Computed values

Compound, Space group, System, Functional, Remark, Result, measured
ε1-Cu3Ge, -, +3% (010) biaxial strain, PBEsol+D3(BJ), -, density of states within about 0.2 eV of the Fermi level 0.281 states/eV per atom, -
PtCaSiGe2, "I4mm, #107", -, HISS, -, density of states within about 0.2 eV of the Fermi level 0.243 states/eV per atom, -
Ga4Ti2Sc, "I4/mmm, #139", -, SCAN, "doubtful: the average over energy may be far from the value at the Fermi level itself, and can even change the other way", density of states within about 0.2 eV of the Fermi level 0.724 states/eV per atom, -
HgPtTi, "P4/nmm, #129", "[100], [001] shear strain component = +2.4%", DFT-LDA, -, density of states within about 0.2 eV of the Fermi level 0.904 states/eV per atom; energy relative to the unstrained cell 2.181 meV/atom; shear stress 1.814 GPa, -
Sn4S5, I4/m, +1.2% biaxial strain in the (110) plane, r2SCAN+D3(BJ), -, "density of states within about 0.2 eV of the Fermi level 0.393 states/eV per atom; energy relative to the unstrained cell 2.048 meV/atom; mean in-plane stress, positive in tension 1.103 GPa", -
Al7Ru, "P-1, #2", -, DFT (PBEsol), -, density of states within about 0.2 eV of the Fermi level 0.457 states/eV per atom; shear modulus (Hill average) 43.68 GPa; Young's modulus (Hill average) 116.3 GPa; Poisson's ratio (Hill average) 0.331; longitudinal speed of sound in a polycrystal 6.587 km/s; transverse speed of sound in a polycrystal 3.309 km/s, -
TiN, "P-6m2, #187", -, r2SCAN meta-GGA, -, density of states within about 0.2 eV of the Fermi level 0.436 states/eV per atom; mean Fermi velocity 2.944 10⁵ m/s; spin polarisation near the Fermi level 39.29 %; largest spin moment on one atom 0.535 μB, -
AgPt4Y, "F-43m, #216", -, r2SCAN meta-GGA, -, "density of states within about 0.2 eV of the Fermi level 0.716 states/eV per atom; Drude plasma energy (mean over directions) 5.056 eV; resistivity times mean free path, ρλ (mean over directions) 10.42 10⁻¹⁶ Ω m²", -
bcc Ta, -, -0.5% (111) biaxial strain, DFT (PBEsol), -, "density of states within about 0.2 eV of the Fermi level 1.328 states/eV per atom; mean Fermi velocity 6.069 10⁵ m/s; Drude plasma energy (mean over directions) 9.141 eV; Drude plasma energy (in the basal plane) 9.142 eV; Drude plasma energy (along c) 9.140 eV; resistivity times mean free path, ρλ (mean over directions) 4.107 10⁻¹⁶ Ω m²", "unstrained Ta (Im-3m): plasma energy 6.2 eV, plasma energy 7.2 eV (295 K, Drude fit)"
Al3Ni2Mn, "P4/mmm, #123", -, r2SCAN+SOC, -, "density of states within about 0.2 eV of the Fermi level 0.465 states/eV per atom; largest spin moment on one atom 2.732 μB; largest orbital moment on one atom, in size 0.014 μB", -
NiSi2, "Fm-3m, #225", +3.6% (111) biaxial strain, HSE12s, -, "density of states within about 0.2 eV of the Fermi level 0.265 states/eV per atom; mean Fermi velocity 7.794 10⁵ m/s; energy relative to the unstrained cell 30.77 meV/atom; mean in-plane stress, positive in tension 10.50 GPa", -
CuAu3, "I4/mmm, #139", +2.4% (100) biaxial strain, DFT (PBEsol), -, "density of states within about 0.2 eV of the Fermi level 0.269 states/eV per atom; mean Fermi velocity 11.26 10⁵ m/s; energy relative to the unstrained cell 1.422 meV/atom; mean in-plane stress, positive in tension 0.814 GPa", -
In5N4, "R-3m, #166", using the Sc5N4 cell parameters, r2SCAN+D3(BJ), -, density of states within about 0.2 eV of the Fermi level 0.062 states/eV per atom, -
Al2Zn4Ba2SiGe, "Amm2, #38", "uniaxial ε_[001] = -2.25%, ε_⊥ = 0", r2SCAN meta-GGA, -, "density of states within about 0.2 eV of the Fermi level 0.364 states/eV per atom; energy relative to the unstrained cell 3.356 meV/atom; uniaxial stress, positive in tension -2.345 GPa", -
W3Ta2Zr, "P4/mmm, #123", using the ZrTa2Nb3 cell parameters, r2SCAN meta-GGA, -, "density of states within about 0.2 eV of the Fermi level 1.036 states/eV per atom; Drude plasma energy (mean over directions) 5.942 eV; Drude plasma energy (in the basal plane) 6.732 eV; Drude plasma energy (along c) 3.910 eV; resistivity times mean free path, ρλ (mean over directions) 7.383 10⁻¹⁶ Ω m²; resistivity times mean free path, ρλ (in the basal plane) 5.795 10⁻¹⁶ Ω m²", -
AlRh3Ca2, "R-3m, #166", -, r2SCAN meta-GGA, -, "density of states within about 0.2 eV of the Fermi level 0.449 states/eV per atom; Drude plasma energy (mean over directions) 3.853 eV; Drude plasma energy (in the basal plane) 3.686 eV; Drude plasma energy (along c) 4.168 eV; resistivity times mean free path, ρλ (mean over directions) 17.19 10⁻¹⁶ Ω m²; resistivity times mean free path, ρλ (in the basal plane) 17.68 10⁻¹⁶ Ω m²", -
MoWNbTa, "I4/mmm, #139", -0.5% (001) biaxial strain, r2SCAN+SOC, -, "density of states within about 0.2 eV of the Fermi level 0.628 states/eV per atom; energy relative to the unstrained cell 1.068 meV/atom; mean in-plane stress, positive in tension -2.024 GPa", -
Hf3Zr, Pmm2, on the lattice of Sc3Zr, HSE06 hybrid DFT, -, density of states within about 0.2 eV of the Fermi level 0.519 states/eV per atom; mean Fermi velocity 5.365 10⁵ m/s, -
ZrTa3Nb4, P4/mmm, -, r2SCAN meta-GGA, -, density of states within about 0.2 eV of the Fermi level 1.524 states/eV per atom, -
cubic ZrN, -, -1.2% strain applied along the [001] axis, HSEsol, -, "density of states within about 0.2 eV of the Fermi level 0.268 states/eV per atom; mean Fermi velocity 12.30 10⁵ m/s; energy relative to the unstrained cell 3.452 meV/atom; uniaxial stress, positive in tension -7.871 GPa", -
AlInNb4C2, "P-6m2, #187", -, SCAN, -, density of states within about 0.2 eV of the Fermi level 0.416 states/eV per atom, -
Ga2CuPt4Y, "P4/mmm, #123", -, r2SCAN meta-GGA, -, density of states within about 0.2 eV of the Fermi level 0.375 states/eV per atom, -
VZrGe, "P4/nmm, #129", -, HSE06 hybrid DFT, -, density of states within about 0.2 eV of the Fermi level 0.327 states/eV per atom; shear modulus (Hill average) 87.63 GPa; Young's modulus (Hill average) 223.0 GPa; elastic constant C11 225.3 GPa; elastic constant C12 170.2 GPa; elastic constant C13 88.59 GPa, -
TiPt2Se3Te3, P3m1, on the lattice of HfPt2Se3Te3, rVV10, -, density of states within about 0.2 eV of the Fermi level 0.357 states/eV per atom, -
AgPdLu2, "P4/mmm, #123", -, LDA (VWN), doubtful, density of states within about 0.2 eV of the Fermi level 0.566 states/eV per atom; mean Fermi velocity 6.580 10⁵ m/s, -
InCuNi2, "Fm-3m, #225", -, DFT-LDA, -, density of states within about 0.2 eV of the Fermi level 0.565 states/eV per atom; mean Fermi velocity 5.335 10⁵ m/s; energy relative to the I4/mmm structure 23.10 meV/atom, -
RhCu5, P4/mmm, -, HSEsol, -, density of states within about 0.2 eV of the Fermi level 0.393 states/eV per atom, -
CuIrHf, "Cmcm, #63", -1.5% (010) biaxial strain, SCAN+rVV10, -, density of states within about 0.2 eV of the Fermi level 0.522 states/eV per atom, -
AgCuZrMg, "F-43m, #216", using the MgZrAuAg cell parameters, mBEEF, -, density of states within about 0.2 eV of the Fermi level 0.506 states/eV per atom; mean Fermi velocity 4.832 10⁵ m/s, -
Nb2P3, P-6m2, -, DFT-LDA, -, density of states within about 0.2 eV of the Fermi level 0.726 states/eV per atom, -
GaAgTa, "P4/nmm, #129", -, AM05, -, density of states within about 0.2 eV of the Fermi level 0.539 states/eV per atom, -
Sn2Ag, "I4/mcm, #140", using the AgIn2 cell parameters, DFT (PBEsol), -, "density of states within about 0.2 eV of the Fermi level 0.387 states/eV per atom; Drude plasma energy (mean over directions) 7.374 eV; Drude plasma energy (in the basal plane) 7.306 eV; Drude plasma energy (along c) 7.507 eV; resistivity times mean free path, ρλ (mean over directions) 10.07 10⁻¹⁶ Ω m²; resistivity times mean free path, ρλ (in the basal plane) 10.18 10⁻¹⁶ Ω m²", -